DFT results

GGA-PBE run on cubic bismuth tetroxide finished: V/N = 14.0 Å³/atom [experiment: BiO2 (P21/m): volume 23.80 Å³/atom (298 K, diffraction)]
r²SCAN+rVV10 run on ThCoSi₃ (space group I4mm, No. 107) finished: V/N = 16.2 Å³/atom
r²SCAN run on NaTa(BO₃)₂ (space group R3̄, No. 148) finished: V/N = 10.9 Å³/atom
r²SCAN run on LiPa₉ (space group C2/m, No. 12) finished: V/N = 24.3 Å³/atom
r²SCAN run on cubic barium tin oxide finished: V/N = 14.1 Å³/atom [experiment: volume 13.87 Å³/atom (diffraction)]
r²SCAN+rVV10 run on Hg₂BeF₆ (space group C2/c, No. 15) finished: V/N = 11.9 Å³/atom
r²SCAN+rVV10 run on CsNa (space group Fd3̄m, No. 227) finished: V/N = 64.4 Å³/atom
r²SCAN run on Tb₂Pd₂Pb (space group P4/mbm, No. 127) finished: V/N = 22.5 Å³/atom [experiment: volume 22.15 Å³/atom (diffraction)]